Calculated properties

When ThMnCo₄ in No. 187 is calculated with DFT-r2SCAN, the computed band-gap energy is 0.00 eV.
We ran HSEsol on Ag₂S in No. 63 and found that its computed band-gap energy is 1.23 eV. Experimentally, Ag2S (P21/c) has a band gap of 1.14 eV.
We ran r²SCAN+D3 on BaAl2Si2 in Pnma and found that its computed band-gap energy is 0.00 eV.
We ran DFT-HSE06 on As₂TeSeS in No. 1 and found that its computed band-gap energy is 1.05 eV.
When CH₄O₂Se in No. 4 is calculated with r²SCAN+D4, the computed band-gap energy is 4.18 eV.
We ran DFT-r2SCAN on KYSn in No. 129 and found that its computed band-gap energy is 0.68 eV.
We ran DFT-HSE06 on montroydite (HgO) and found that its computed band-gap energy is 2.42 eV. In experiments on HgO (Pnma), the band gap is 1.9 eV (montroydite).
When 2H-MoTe₂ is calculated with DD-r²SCANH with spin-orbit coupling, the computed band-gap energy is 1.16 eV. When MoTe2 (P63/mmc) is measured, the band gap is 0.88 eV (2H, 300 K, infrared measurement at ambient conditions).
We ran DFT-HSE06 on ilmenite-type MgIrO₃ and found that its computed band-gap energy is 0.75 eV.
When LaCuMgS₃ in No. 63 is calculated with DFT-HSE06, the computed band-gap energy is 2.03 eV.
We ran r²SCANh on HgAs2O6 in P-31m and found that its computed band-gap energy is 2.46 eV.
When Rb₃VO₄ in No. 121 is calculated with DFT-HSE06, the computed band-gap energy is 5.02 eV.
We ran optB86b-vdW on Tm(OH)3 in Cc (remark: 4f levels left out) and found that its computed band-gap energy is 4.86 eV.
We ran DFT-r2SCAN on FeCo₂Zn in No. 225 and found that its computed band-gap energy is 0.00 eV.
We ran DD-r²SCANH with spin-orbit coupling on BaAlSiH in No. 156 and found that its computed band-gap energy is 1.26 eV.
We ran DFT-r2SCAN on ThVO₄F in No. 64 and found that its computed band-gap energy is 3.50 eV.